formula; symmetry; case; functional; result; experiment
AgCdScSe3; Cm; -; HSE12; computed smallest valence-to-conduction band gap at the same k-point 2.526 eV; -
Ba3Ca; P-6m2; -; r²SCAN; formation enthalpy 0.1 eV per atom; -
NiPtRuSi3; R3m; -; GGA-PBEsol; "density of states within about 0.2 eV of the Fermi energy 0.646 states/eV per atom; C11 165.1 GPa; C12 165.6 GPa; C13 131.9 GPa; C33 193.3 GPa; C44 66.50 GPa"; -
Rh3V2; Immm; at 12 GPa; HSE; density of states within about 0.2 eV of the Fermi energy 0.636 states/eV per atom; -
fergusonite LaNbO4; C2/c; +2% biaxial strain in the (010) plane; GGA-PBEsol; static relative permittivity 26; unstrained LaNbO4 (C2/c): static permittivity = 19.3 (powder, microwave dielectric measurement)
AlMo3; Cmcm; -; r²SCAN; density of states within about 0.2 eV of the Fermi energy 0.864 states/eV per atom; -
CuIrSrZn; R3m; uniaxial [1-100] strain of -0.5%; GGA-PBEsol; softest optical mode frequency at q = 0 (negative if unstable) 63.96 cm-1; -
ordered Hf0.5Zr0.5TaGe; I4mm; -; HSE12s; V/N 18 Å³ per atom; -